DFT results

| compound | symmetry | case | observed | method | remark | result |
|---|---|---|---|---|---|---|
| Be₅Al₆O₁₄ | #4 | - | - | r2SCAN meta-GGA | - | volume 8.1 Å³/atom |
| β-cristobalite-type germanium oxide | #122 | temperature: 300 | GeO2 (P42/mnm): thermal conductivity = 52.9 W/(m K) (film, 1100 nm, along c, 300 K, time-domain thermoreflectance) | HSE06 hybrid DFT | - | lattice thermal conductivity along c at 300 K by the Boltzmann equation in HSE06 8.01 W/(m K); rise in the lattice thermal conductivity in HSE06 at 300 K with one isotope of each element 1.2 % |
| Be2PN3 | Imm2 | - | - | HSE06 hybrid DFT | - | volume 7.7 Å³/atom |
| Ta7W | Im-3m | - | - | r2SCAN meta-GGA | - | shear modulus 72 GPa; Young's modulus 194 GPa |
| Nd2O3 | P-3m1 | carriers: electrons | - | PBEsol, with the gap widened to HSE06's | 4f levels left out | electronic permittivity with the gap widened to HSE06's 4.2; static permittivity with the gap widened to HSE06's 25.1 |
| CaRh₂P₂ (103) | #139 | - | - | r2SCAN meta-GGA | - | surface energy 0.83 J/m2 |
| ordered Hf₀.₅Ti₀.₅O | #44 | - | - | r²SCAN+U | - | volume 10.9 Å³/atom |
| barium pyrocarbonate (BaC₂O₅) | #33 | - | - | HSE06 hybrid DFT | - | calculated least direct gap 7.06 eV; calculated band gap with spin-orbit coupling 7.03 eV; density 3.40 g/cm³; energy above competing phases 45 meV/atom |